- TiMo<sub>2</sub>NbTe<sub>4</sub>Se<sub>4</sub> in Pm: DFT-HSE06 (remark: doubtful: it includes the strain energy of another functional's geometry) formation energy -0.65 eV per atom
- Ca<sub>2</sub>MoO<sub>5</sub> in I4mm: ωB97X onset of strong absorption (10 per μm) 9.828 eV, reflectance at 589 nm 6.167 %, refractive index at 589 nm 1.661, extinction coefficient at 589 nm 0.000, refractive index at 193 nm 1.779, extinction coefficient at 193 nm 0.000
- Sc4ZrAg3 in P4/mmm, neutral Ag vacancy (14-fold site), 32-atom cell, from the pure elements: DFT-HSE06 (remark: doubtful: it includes the strain energy of another functional's geometry) formation energy 1.50 eV
- Ca<sub>2</sub>Ir<sub>4</sub>ZnP<sub>3</sub> in P-4m2, neutral interstitial Ca, supercell of 30 atoms: DFT-HSE06 density of states within about 0.4 eV of the Fermi level 0.239 states/eV per atom
- ordered Hf<sub>0.5</sub>Zr<sub>0.25</sub>Ti<sub>0.25</sub>Se<sub>2</sub>, S substitutional on Se (site 2 of 4) in a sheet, sublattice concentration 1/16: DFT (LDA) (remark: doubtful: it includes the strain energy of another functional's geometry) substitution energy -0.59 eV
- AuCoS<sub>2</sub> in P6<sub>3</sub>/mmc, Rh substitutional on Co, sublattice concentration 1/8: DFT-HSE06 calculated widest gap near the Fermi level 1.270 eV, calculated gap between filled and empty levels 1.270 eV
- Heusler NbCo<sub>2</sub>Al, Zr substitutional on Nb, sublattice concentration 1/8: PBEsol+DMFT largest lasting moment of a d shell in the paramagnet 0.597 μB, largest instantaneous moment of a d shell 1.711 μB
- rock-salt BaTe in Fm-3m: DFT-HSE06 longitudinal speed of sound in a polycrystal 3.269 km/s, transverse speed of sound in a polycrystal 1.873 km/s, elastic Debye temperature 175.9 K
- Sc<sub>3</sub>Ta<sub>2</sub>NbC<sub>6</sub> (010) in C2/m, 9.5 Å thick film: DFT-HSE06 work function 3.60 eV
- famatinite Cu<sub>3</sub>SbS<sub>4</sub> in I-42m, Re substitutional on Cu (site 1 of 2), sublattice concentration 1/12: rMS-RPBEl (remark: doubtful: it includes the strain energy of another functional's geometry) substitution energy 1.63 eV
- BiSb<sub>3</sub>Te<sub>6</sub> (010) in P2<sub>1</sub>/m, 8.5 Å thick film: DFT-r2SCAN calculated smallest direct gap 0.780 eV; vs experimental value: bulk BiSb3Te6 (alloy, R-3m): band gap = 0.17 eV (FTIR absorption edge)
- hexagonal YInO<sub>3</sub> in P6<sub>3</sub>cm, Pt substitutional on In, sublattice concentration 1/6: r²SCAN+rVV10 net spin moment of the cell 1 μB, largest spin moment on one atom 0.388 μB
- ZrPdSi in P31m, Ga substitutional on Si (next to 6 Pd and 3 Zr), sublattice concentration 1/9: DFT-r2SCAN substitution energy 0.49 eV
- AgAl3 in P4/nmm, (101) surface, 11.3 Å film: HLE17 (remark: doubtful) density of states within about 0.2 eV of the Fermi level 0.385 states/eV per atom
- Ti<sub>8</sub>Cd<sub>3</sub>Cu in C2/m: DFT-PBEsol density of states within about 0.4 eV of the Fermi level 0.844 states/eV per atom
- BaBe<sub>2</sub>N<sub>2</sub> (101) in I4/mcm, 9.3 Å thick film: DFT-PBEsol electron affinity 1.73 eV
- Ta<sub>3</sub>Mo<sub>3</sub>C<sub>4</sub> (110) in P4mm, 6.6 Å thick film: DFT-r2SCAN mean distance to the nearest neighbour 2.092 Å, distance between the film's outermost nuclei 4.684 Å, shortest distance between two atoms 1.991 Å
- Rb<sub>2</sub>LiAlF<sub>6</sub> in P-3m1, In substitutional on Al, sublattice concentration 1/6: r²SCAN+D3(BJ) substitution energy 4.98 eV
- Ti<sub>2</sub>C in I4<sub>1</sub>/amd, O substitutional on C, sublattice concentration 1/8: DFT-r2SCAN density of states within about 0.4 eV of the Fermi level 0.587 states/eV per atom
- Ag<sub>5</sub>In in R3m, Mg substitutional on In, sublattice concentration 1/4: DFT-r2SCAN lattice constant a 2.975 Å, lattice constant c 42.45 Å, mean distance from the doped site to its 12 nearest neighbours 2.970 Å, change in volume per atom -1.405 %
- ordered In<sub>0.125</sub>Ga<sub>0.875</sub>As<sub>0.25</sub>Sb<sub>0.75</sub> in P1, neutral vacancy on the As sublattice (next to 2 Ga and 2 In), relative to the pure elements, supercell of 32 atoms: PET-MAD-S 1.6 (machine-learned potential) formation energy 2.69 eV
- ordered Cd<sub>0.5</sub>Hg<sub>0.5</sub>Te in P2<sub>1</sub>/c, two-dimensional structure, 1 monolayer: LDA (VWN) calculated band gap 1.15 eV
- stannite Cu<sub>2</sub>HgGeS<sub>4</sub> (100), 10.9 Å thick film: HSE12 electron affinity 6.37 eV
- 2H-TaS2 in P63/mmc: DFT (LDA) density of states within about 0.4 eV of the Fermi level 0.646 states/eV per atom
- YRh<sub>2</sub>Zn<sub>4</sub> (100) in P4<sub>2</sub>/mnm, 3.7 Å thick film: DFT-r2SCAN (remark: doubtful) work function 4.09 eV
- HfNiGa in P-62m, (10-10) surface, 17.6 Å film: r²SCAN+SOC (remark: doubtful: it includes the strain energy of another functional's geometry) surface energy 2.39 J/m²
- Mg6GaAl in P4/mmm, neutral Al vacancy, 64-atom cell, from the pure elements: DFT-r2SCAN formation energy 0.93 eV
- V<sub>5</sub>MnFe<sub>4</sub> in P4/mmm: DFT-PBEsol elastic constant C13 199.3 GPa, elastic constant C33 319.4 GPa, elastic constant C44 81.48 GPa, largest spin moment on one atom 0.952 μB, Poisson's ratio (Hill average) 0.358, longitudinal speed of sound in a polycrystal 6.655 km/s
- ordered In<sub>0.5</sub>Ga<sub>0.5</sub>Te in P3m1: HSE06+D3 calculated widest gap near the Fermi level 0.954 eV, calculated gap between filled and empty levels 0.954 eV
- V2MoWO10 in P-4: DFT-PBEsol (remark: doubtful) mean distance from W to its 4 nearest neighbours 1.787 Å
- RbCl in R3m, Cs substituting for Rb (site 1 of 2), 1 in 14: M05 calculated widest gap near the Fermi level 6.713 eV, calculated gap between filled and empty levels 6.713 eV; vs experimental value: undoped RbCl (Fm-3m): band gap = 8.29 eV
- ordered Sn<sub>0.25</sub>Si<sub>0.25</sub>Ge<sub>0.5</sub> in P3m1: DFT-PBEsol density of states within about 0.4 eV of the Fermi level 0.106 states/eV per atom